Simulation summary

Task: estimate the r2SCAN+U result for PbLa2MnO6 (space group Fm-3m).
Answer: largest atomic moment 3.75 μB, magnetisation 0.00 T, size of the spin polarisation at Fermi level 0.0 % and lead of parallel spins over the best other order -151.8 meV per magnetic atom

Q: What does r2SCAN+rVV10 give for monoclinic NiNbSe$_{3}$ (space group C2/m) (remark: the magnetic order is undecided)?
A: The largest atomic moment is 0.18 μB, the magnetisation is 0.00 T, the size of the spin polarisation at Fermi level is 0.0 % and the lead of parallel spins over the best other order is -1 meV per magnetic atom.

Task: estimate the GGA-PBE result for Fe2NiGa (space group P42/mmc).
Answer: largest atomic moment 2.61 μB, magnetisation 1.16 T, size of the spin polarisation at Fermi level 46 % and lead of parallel spins over the best other order 134 meV per magnetic atom
In experiments on Fe2NiGa (inverse Heusler, Hg2CuTi type, F-43m), the saturation moment per atom is 1.222 μB (SQUID magnetometry).

Task: estimate the r2SCAN meta-GGA result for rhombohedral LaEuY$_{3}$N$_{5}$ (space group R3m) (remark: the magnetic order is undecided).
Answer: largest atomic moment 6.21 μB, magnetisation 0.00 T and size of the spin polarisation at Fermi level 0.0 %

Task: estimate the r2SCAN meta-GGA result for Tl3Fe4F13 (space group I4/mmm).
Answer: largest atomic moment 3.66 μB, size of the spin polarisation at Fermi level 0.0 % and lead of parallel spins over the best other order -12.9 meV per magnetic atom

Task: estimate the r2SCAN+U result for tetragonal La$_{2}$MnO$_{4}$ (space group I4/mmm) (remark: the magnetic order is undecided).
Answer: largest atomic moment 3.86 μB, magnetisation 0.00 T, size of the spin polarisation at Fermi level 0.0 % and lead of parallel spins over the best other order -1 meV per magnetic atom

Q: What does r2SCAN meta-GGA give for YCoB4 (space group Cmmm)?
A: The largest atomic moment is 0.72 μB and the size of the spin polarisation at Fermi level is 1 %.

Task: estimate the r2SCAN meta-GGA result for tetragonal K$_{3}$Ca$_{2}$MnBi$_{3}$ (space group P4/nmm).
Answer: largest atomic moment 4.47 μB, magnetisation 0.00 T and lead of parallel spins over the best other order -152 meV per magnetic atom

Task: estimate the r2SCAN meta-GGA result for rhombohedral EuZrN$_{2}$ (space group R$\bar{3}$m).
Answer: largest atomic moment 6.47 μB, magnetisation 0.00 T, size of the spin polarisation at Fermi level 0.0 % and lead of parallel spins over the best other order -21 meV per magnetic atom

Q: What does r2SCAN+U give for monoclinic CrOsO$_{4}$ (space group P2$_{1}$/c)?
A: The largest atomic moment is 2.38 μB and the magnetisation is 0.00 T.

Q: What does r2SCAN meta-GGA give for tetragonal CeTh (space group P4/nmm)?
A: The largest atomic moment is 0.72 μB, the magnetisation is 0.00 T, the size of the spin polarisation at Fermi level is 0.0 % and the lead of parallel spins over the best other order is -31 meV per magnetic atom.

Q: What does r2SCAN+rVV10 give for trigonal K$_{2}$TcCl$_{6}$ (space group P$\bar{3}$m1)?
A: The largest atomic moment is 2.04 μB, the magnetisation is 0.00 T and the lead of parallel spins over the best other order is -16 meV per magnetic atom.

Q: What does r2SCAN+U give for CoO (space group P63mc)?
A: The largest atomic moment is 2.45 μB, the magnetisation is 0.00 T and the lead of parallel spins over the best other order is -74 meV per magnetic atom.
Measurements on CoO (Fm-3m) find an ordered moment of 3.8 μB (for Co, bulk).

Task: estimate the r2SCAN+U result for orthorhombic RbCr$_{2}$SbO$_{6}$ (space group Cmcm).
Answer: largest atomic moment 2.47 μB, magnetisation 0.00 T and lead of parallel spins over the best other order -8 meV per magnetic atom

Q: What does r2SCAN meta-GGA give for orthorhombic CeNi$_{4}$Al (space group Cmmm)?
A: The largest atomic moment is 0.34 μB, the magnetisation is 0.05 T, the size of the spin polarisation at Fermi level is 39 % and the lead of parallel spins over the best other order is 1 meV per magnetic atom.

Q: What does r2SCAN meta-GGA give for monoclinic Cu$_{2}$Co$_{3}$O$_{8}$ (space group C2/m)?
A: The largest atomic moment is 0.76 μB, the magnetisation is 0.48 T, the size of the spin polarisation at Fermi level is 100 % and the lead of parallel spins over the best other order is 8 meV per magnetic atom.

Task: estimate the r2SCAN meta-GGA result for cubic NaLaFe$_{2}$O$_{6}$ (space group Fm$\bar{3}$m).
Answer: largest atomic moment 3.05 μB, magnetisation 0.82 T, size of the spin polarisation at Fermi level 4 % and lead of parallel spins over the best other order 13 meV per magnetic atom

Task: estimate the r2SCAN meta-GGA result for hexagonal LiMn$_{6}$Ge$_{6}$ (space group P6/mmm) (remark: the magnetic order is undecided).
Answer: largest atomic moment 2.53 μB, magnetisation 0.90 T, size of the spin polarisation at Fermi level 31 % and lead of parallel spins over the best other order 1 meV per magnetic atom

Q: What does r2SCAN meta-GGA give for tetragonal GdRuSiH (space group P4/nmm)?
A: The largest atomic moment is 6.92 μB, the magnetisation is 1.36 T, the size of the spin polarisation at Fermi level is 4 % and the lead of parallel spins over the best other order is 4 meV per magnetic atom.

Q: What does r2SCAN meta-GGA give for monoclinic Cu$_{4}$Mn$_{5}$F$_{18}$ (space group C2)?
A: The largest atomic moment is 4.11 μB, the magnetisation is 0.18 T and the lead of parallel spins over the best other order is -60 meV per magnetic atom.

Task: estimate the r2SCAN meta-GGA result for orthorhombic VRuPt (space group Cmmm).
Answer: largest atomic moment 0.69 μB, magnetisation 0.11 T and size of the spin polarisation at Fermi level 30 %

Task: estimate the r2SCAN+rVV10 result for tetragonal NdZrAs (space group P4/nmm) (remark: 4f moments left out).
Answer: largest atomic moment 0.19 μB, magnetisation 0.09 T, size of the spin polarisation at Fermi level 15 % and lead of parallel spins over the best other order 6 meV per magnetic atom

Q: What does r2SCAN meta-GGA give for Cu2WO6 (space group P42/mnm)?
A: The largest atomic moment is 0.96 μB, the magnetisation is 0.00 T and the lead of parallel spins over the best other order is -105 meV per magnetic atom.

Q: What does r2SCAN+U give for MnFeF5 (space group C2221)?
A: The largest atomic moment is 4.15 μB, the magnetisation is 0.00 T and the lead of parallel spins over the best other order is -86 meV per magnetic atom.

Q: What does HSE06+D3 give for triclinic CdTcI$_{2}$Cl$_{4}$ (space group P$\bar{1}$)?
A: The largest atomic moment is 2.02 μB and the magnetisation is 0.00 T.

Task: estimate the r2SCAN meta-GGA result for orthorhombic NaCr$_{2}$O$_{4}$ (space group Cmcm).
Answer: largest atomic moment 1.99 μB, magnetisation 0.00 T and lead of parallel spins over the best other order -11 meV per magnetic atom

Task: estimate the r2SCAN+U result for Fe2O3 (space group Cc).
Answer: largest atomic moment 3.66 μB, magnetisation 0.00 T and lead of parallel spins over the best other order -315 meV per magnetic atom
In the lab, Fe2O3 (α, R-3c) shows an ordered moment of 4.9 μB (for Fe). In the lab, Fe2O3 (γ (maghemite, defect spinel), Fd-3m) shows a saturation magnetisation of 0.511 T.

Task: estimate the r2SCAN meta-GGA result for RbFe2Cl2F5 (space group I4/mmm).
Answer: largest atomic moment 3.87 μB, magnetisation 0.00 T and lead of parallel spins over the best other order -115 meV per magnetic atom

Q: What does r2SCAN meta-GGA give for tetragonal KMnF$_{3}$ (space group I4/mcm)?
A: The largest atomic moment is 4.20 μB, the magnetisation is 0.00 T and the lead of parallel spins over the best other order is -48 meV per magnetic atom.
In the lab, KMnF3 (Pnma) shows an ordered moment of 4.8 μB (for Mn, give or take 0.2, at 10 K, by neutron diffraction, on a powder).

Task: estimate the r2SCAN+U result for tetragonal LiRuWO$_{6}$ (space group P$\bar{4}$2$_{1}$m).
Answer: largest atomic moment 1.20 μB, magnetisation 0.00 T and lead of parallel spins over the best other order -226 meV per magnetic atom

Q: What does r2SCAN meta-GGA give for InCr3Se2S4 (space group Imm2) (remark: the magnetic order is undecided)?
A: The largest atomic moment is 2.90 μB, the magnetisation is 0.51 T and the lead of parallel spins over the best other order is 0.0 meV per magnetic atom.

Task: estimate the r2SCAN+rVV10 result for Cu2PtCl6 (space group P21/c).
Answer: largest atomic moment 0.56 μB, magnetisation 0.00 T and lead of parallel spins over the best other order -11.1 meV per magnetic atom